Task: estimate the r2SCAN+rVV10 result for the (0001) surface of TlPa3O8 in P-3m1 (remark: may be polar).
Answer: surface energy per unit area 1.3 J/m^2

Task: estimate the DFT (r2SCAN) result for the (11-20) surface of Hf3O in R-3c.
Answer: surface energy per unit area 2.1 J/m^2

Q: What does DFT (r2SCAN) give for the (011) facet of Ba2Pd3 in Cmce?
A: The workfunction is 2.2 eV.

Task: estimate the DFT (r2SCAN) result for Dy2O2S in P-3m1.
Answer: ion-clamped dielectric constant (r²SCAN) 4.78

Q: What does DFT (r2SCAN) give for RhAl2 in Fm-3m?
A: The K0 is 136 GPa.

Q: What does DFT (r2SCAN) give for NaMgZnAlTe4 in I-4?
A: The K0 is 37 GPa.

Task: estimate the DFT (r2SCAN) result for LiSrCaMg2AlN4 in P2/m.
Answer: ΔHf -1.0 eV/atom

Task: estimate the DFT (r2SCAN) result for CaCoB2 in Pnma.
Answer: ΔHf -0.2 eV/atom

Q: What does DFT (r2SCAN) give for Li2WN2 in P63/mmc?
A: The K0 is 151 GPa.

Task: estimate the DFT (r2SCAN) result for Nb11WB12 in Amm2.
Answer: ΔHf -0.8 eV/atom

Task: estimate the hybrid DFT (HSE06) result for GaAlO3 in Pna21.
Answer: calculated minimum vertical gap between the valence and conduction bands 5.51 eV and calculated fundamental gap including spin–orbit effects 5.46 eV
Measurements on GaAlO3 (alloy, R-3c) find a band gap of 6.45 eV (film, XPS energy-loss onset).

Q: What does DFT (r2SCAN) give for Zr5Ge4 in Cmce?
A: The ΔHf is -0.9 eV/atom.

Q: What does hybrid DFT (HSE06) give for SrLaPSe in P4/mmm?
A: The calculated minimum vertical gap between the valence and conduction bands is 0.65 eV, the calculated fundamental gap including spin–orbit effects is 0.59 eV, the ρ_calc is 4.82 g/cm3 and the energy above the lowest-energy combination of other phases is 69 meV atom⁻¹.

Task: estimate the hybrid DFT (HSE06) result for NiHf31O64 in Cm.
Answer: calculated fundamental gap including spin–orbit effects 2.65 eV

Task: estimate the DFT (r2SCAN) result for TmNi2Si2 in I4/mmm.
Answer: rigidity modulus 77 GPa and Young's modulus of elasticity 197 GPa

Task: estimate the HSE06, as a correction to r2SCAN+rVV10 result for the (100) facet of CsK2Sb in Fm-3m.
Answer: IP (HSE06) 1.67 eV and hybrid-functional (HSE06) electron affinity at the most stable facet -0.35 eV
In experiments on CsK2Sb (Fm-3m), the ionisation energy is 2.1 eV (film). In experiments on CsK2Sb (cubic, Fm-3m), the electron affinity is 1.1 eV (p-type photocathode).